HSE06 hybrid DFT gives ordered SnTe0.75S0.25 in Pmn21 a calculated band gap of 0.32 eV.
HSE06 hybrid DFT predicts that Ag2ZnMnO4 in P2/m has a frequency of the highest optical mode at Γ calculated with the HSE06 hybrid functional, neglecting LO–TO splitting of 668 cm-1, an IR intensity of the strongest mode (HSE06) of 1538 km/mol per formula unit, a HSE06 total integrated infrared absorption intensity per unit volume of 57.07 km/mol per Å³, a relative contribution of the most intense peak to the total infrared intensity at the HSE06 level of 28 % and a HSE06 frequency of the most intense IR mode of 379 cm-1.
GW (G0W0 from r2SCAN) gives zircon-type scandium orthovanadate in I41/amd a calculated band gap of 4.68 eV. Measurements on it find an optical gap of 3.49 eV (77 K, lowest band of the luminescence excitation spectrum).
HSE06 hybrid DFT gives Pr3SbO3 in C2/m (remark: 4f levels left out) a calculated E_g^dir of 1.45 eV.
r2SCAN meta-GGA predicts that LiCa2CuN2 in P42/mnm has a density ρ of 3.25 g/cc, a ΔE vs. competing phases of -43 meV/atom and a cohesive energy of the solid of 3.96 eV per atom.
r2SCAN meta-GGA predicts that Zr5CuIn3 in P-62m has a max. atomic moment of 0.26 Bohr magnetons, a magnetic polarization J of 0.00 T, an absolute value of the spin polarization at E_F of 0.00 % and a magnetic energy difference ΔE = E_other − E_FM (lowest-energy other order) of -12 meV per magnetic atom.
r2SCAN meta-GGA gives V7Ir in Im-3m a mean atomic volume of 13.2 A^3/atom.
r2SCAN's bands with HSE06's correction to the gap (with spin-orbit coupling) predicts that sulvanite-type Cu3NbTe4 (temperature: 600, carriers: electrons, doping: 19) has a calculated fundamental gap including spin–orbit effects of 1.49 eV.
HSE06 hybrid DFT predicts that Na2Al2O(BO3)2 in P-31c has a calculated band gap of 6.07 eV.
r2SCAN+rVV10 predicts that Ag2GeTe3 in Imm2 has a density ρ of 6.03 g/cc, a ΔE vs. competing phases of 21 meV/atom, a cohesive energy of the solid of 3.03 eV per atom and a density of states at the Fermi level of 0.17 per eV per atom.
r2SCAN meta-GGA gives BaCa6Mg6 in Immm a product λ⟨ω²⟩ of EPC constant and mean square phonon frequency in r2SCAN, with any SOC correction of 76 meV², a r2SCAN logarithmically averaged phonon energy ħω_log, with the spin-orbit coupling correction if any of 11.0 meV and a clean-limit depairing current density of 0.00 MA/cm².
r2SCAN meta-GGA predicts that Mg3TaIr4 in Im-3m has a bulk modulus of 203 GPa.
r2SCAN meta-GGA predicts that Mn2AlCr3Se8 in R-3m has a density ρ of 5.06 g/cc, a ΔE vs. competing phases of 7 meV/atom and a cohesive energy of the solid of 3.83 eV per atom.
r2SCAN+rVV10, for the best-conducting or the mean polarisation predicts that KBaCu2Te4 in I4mm has an energy of the first plasmon for the polarisation of highest conductivity or averaged over polarisations of 2.18 eV.
r2SCAN meta-GGA gives AcRh2Sn2 in P4/nmm a shear modulus of 30 GPa and an E of 82 GPa.
r2SCAN meta-GGA gives Cr23C6-type Fe23B6 a mean atomic volume of 10.4 A^3/atom. In the lab, Fe23B6 (Fm-3m) shows a volume of 10.74 Å³/atom (diffraction).
r2SCAN+rVV10 gives a (001)-oriented surface of Bi2O2Se (bismuth oxyselenide) in I4/mmm (remark: may be polar) a surface energy of 1.68 J/m^2.
Boltzmann equation in PET-MAD, on a structure that the potential relaxed and DFT didn't gives Cs2GeS3 in C2/m (temperature: 300) an average lattice thermal conductivity at room temperature from the Boltzmann transport equation with a machine-learned potential of 0.50 W/mK, a lattice thermal conductivity along the most conductive direction at room temperature from the Boltzmann transport equation with a machine-learned potential of 0.62 W/mK, a phonon thermal conductivity κ_ph in the direction where it is lowest, from the Boltzmann equation with an ML potential at room temperature of 0.38 W/mK, a lattice thermal conductivity anisotropy ratio κ_max/κ_min at room temperature (BTE, machine-learned potential) of 1.65, an average lattice thermal conductivity without isotope scattering at room temperature from the Boltzmann transport equation with a machine-learned interatomic potential of 0.50 W/mK and a mode-averaged relative phonon linewidth ⟨Γ/ω⟩ (MLFF + BTE, 300 K) of 7.40 %.
r2SCAN meta-GGA gives the Ba3TiTa4O15(010) surface in Pc (remark: perhaps lowered by a distortion) a surface energy of 1.03 J/m^2.
r2SCAN meta-GGA predicts that Ba3GaO5 in I4/mcm has a max. atomic moment of 0.50 Bohr magnetons, a magnetic polarization J of 0.08 T, an absolute value of the spin polarization at E_F of 100 % and a magnetic energy difference ΔE = E_other − E_FM (lowest-energy other order) of 24 meV per magnetic atom.
BSE on r2SCAN gives Ba3ZnTa2O9 (barium zinc tantalum oxide) in P-3m1 a linear dichroism in O K-edge XAS of 0.46 Mb and a BSE core-exciton binding energy of the first O K-edge peak of 1.3 eV.
MPB, on r2SCAN with the gap of HSE06 predicts that La3SbO3 in C2/m has a shortest wavelength with anomalous dispersion in a waveguide of 1345 nm.
r2SCAN with the gap of HSE06, with independent particles predicts that BiTa3O9 in P21/m has a highest principal refractive index n_max (450 nm) of 2.44.
r2SCAN meta-GGA gives the tetragonal beta-bismuth sesquioxide(100) surface a surface energy of 0.40 J/m^2.